Simulation summary

Calculations on tetragonal Al1 Fe2 in I4/mcm, No. 140 with r2SCAN+rVV10 yield an atomic volume of 12.9 Å³/atom. Calculations on tetragonal Li3 Na1 S2 in P4̄m2, No. 115 with GGA-PBEsol yield an atomic volume of 17.2 Å³/atom. Calculations on monoclinic Cu2 Ga2 Se5 Zn1 in Cm, No. 8 with GGA-PBEsol yield an atomic volume of 21.7 Å³/atom. Calculations on tetragonal Au1 Cu3 Mg4 in P4/mmm, No. 123 with PET-MAD-S 1.6 (machine-learned potential) yield an atomic volume of 15.8 Å³/atom. With rVV10, we obtain for Hg2Te2Se3S in Cm (+1.5% biaxial strain in the (001) plane) an atomic volume of 28.7 Å³/atom. With HISS, we obtain for YScIn2N4 in P4mm (-1% biaxial strain in the (001) plane) an atomic volume of 12.4 Å³/atom. Calculations on orthorhombic B3 V2 in Cmcm, No. 63 (biaxially strained by +2% in the (001) plane) with GGA-PBEsol yield an atomic volume of 8.4 Å³/atom. In the lab, unstrained B3 V2 (Cmcm) shows a volume of 8.41 Å³/atom (diffraction). With HSE03, we obtain for trigonal Al2 Mn7 in P3̄m1, No. 164 (remark: doubtful) an atomic volume of 16.6 Å³/atom. Calculations on rhombohedral S2 Se2 Te1 Zn5 in R3m, No. 160 (biaxially strained by +3% in the (101̄0) plane) with r2SCAN+D3(BJ) yield an atomic volume of 23.0 Å³/atom. Calculations on trigonal S1 Se3 Sn1 Ti1 in P3m1, No. 156 with optB88-vdW yield an atomic volume of 24.2 Å³/atom. With r²SCAN, we obtain for alpha-gallium mononitride an atomic volume of 11.4 Å³/atom. Measurements on GaN (P63mc) find a volume of 11.52 Å³/atom (diffraction). Calculations on MAX-phase Sc₂GaC with r²SCAN yield an atomic volume of 17.3 Å³/atom.